Computed values

Calculations on KGeO6I (space group P312) (+1.2% uniaxial strain along [1-100]) with MACE-MPA-0 (machine-learned potential) yield an E_strained − E_unstrained of 0.921 meV per atom and a longitudinal stress in uniaxial tension (+) or compression (−) of 1.559 GPa. Calculations on C15 NbCr2 (space group Fd-3m) with AM05 yield a V/N of 13 Å³/atom. As measured, it has a volume of 14.13 Å³/atom (diffraction). Calculations on In2P2S2Te5Se (space group P1) with SCAN+rVV10 yield an electron effective mass of 0.66 mₑ. With DFT-PBEsol, we obtain for MnPt2 (space group Immm) (remark: not the ground state; without LO-TO splitting) a highest-frequency Γ mode without LO–TO splitting of 226 1/cm. Calculations on Rb2PdF3Br (space group Amm2) with PET-MAD-S 1.6+D3(BJ) (machine-learned potential) (remark: without LO-TO splitting) yield a highest-frequency Γ mode without LO–TO splitting of 501 1/cm. With DFT-HSE06, we obtain for stannite Cu2HgSiTe4 (space group I-42m) a calculated band gap of 0.8 eV. Calculations on 2H delafossite AgAlO2 (+0.75% biaxial strain parallel to (11-20)) with GAM yield a calculated band gap of 1.4 eV. Measurements on unstrained AgAlO2 (β, cristobalite type) find a band gap of 2.95 eV. Calculations on Ta3Mo (space group P4/mmm) with DFT-r2SCAN yield an average DOS within approximately ±0.4 eV of the Fermi level of 1.069 states/eV per atom. Calculations on Rb2NaInI4 (space group P2/m) with vdW-DF2 yield a direction-averaged hole mass mh (harmonic mean) of 1.117 mₑ. Calculations on MgLaAg2 (space group Fm-3m) with DFT-HSE06 yield a calculated band gap of 0.0 eV. Calculations on ScZrTi2Bi2 (space group I4mm) with LDA (VWN) yield an average DOS within approximately ±0.2 eV of the Fermi level of 0.886 states/eV per atom. Calculations on InGaSSe (space group P3m1) (+1.5% biaxial strain in the (0001) plane) with DFT (LDA) yield an E_strained − E_unstrained of 2.901 meV per atom and a mean biaxial stress (tension positive) of 1.319 GPa. With PET-OMat-S (machine-learned potential), we obtain for ScGa2AlN4 (space group P3m1) (remark: without LO-TO splitting) a highest-frequency Γ mode without LO–TO splitting of 753 1/cm. With PET-MAD-S 1.6 (machine-learned potential), we obtain for half-Heusler LiAlSi a V/N of 17 Å³/atom. In experiments on it, the volume is 17.38 Å³/atom (diffraction). With r²SCAN+rVV10, we obtain for Co5Al4Ge (space group P4/mmm) (uniaxial strain ∥ [001]: +0.5%) a magnetic moment of 0.2 μB/atom. Calculations on ScLiS2 (space group R-3m) with DFT-PBEsol yield a calculated smallest direct gap of 2.386 eV. With DFT-PBEsol, we obtain for CuAgIn4Sn4 (space group Amm2) (remark: doubtful: the cell and its end members may not have kept one structure) a ΔH_mix relative to AgIn2Sn2 (Fmm2) and CuIn2Sn2 (Fmm2) of 11.16 meV per atom. With SCAN+rVV10, we obtain for Sc2AsTe (space group R3m) a V/N of 23 Å³/atom. With DFT-PBEsol, we obtain for ZrCuZn2 (space group F-43m) a Debye temperature (elastic) of 315.6 K. Calculations on B3P2N (space group Cmcm) with DFT (LDA) yield a heat of formation of -0.3 eV/atom. Calculations on TaAgCu2 (space group P4/mmm) with DFT-PBEsol yield a lowest Γ-point phonon frequency excluding acoustic modes (imaginary reported as negative) of 94.50 1/cm, a phonon-limited basal-plane resistivity at 300 K of 19.23 micro-ohm cm, a 300 K lattice-scattering resistivity along c of 41.20 micro-ohm cm, an e-ph coupling constant of 0.677 and an electron mean free path λ (300 K) of 4.234 nm. With r²SCAN+D3(BJ), we obtain for Na2PtI6 (space group R-3) (uniaxial strain ∥ [11-20]: -1.5%) a lowest Γ-point phonon frequency excluding acoustic modes (imaginary reported as negative) of 33.33 1/cm. Calculations on Rb2NaTcO4 (space group I-4) with DFT-HSE06 yield a V/N of 19 Å³/atom. With DFT-PBEsol, we obtain for Cu2As (space group Immm) a heat of formation of 0.1 eV/atom.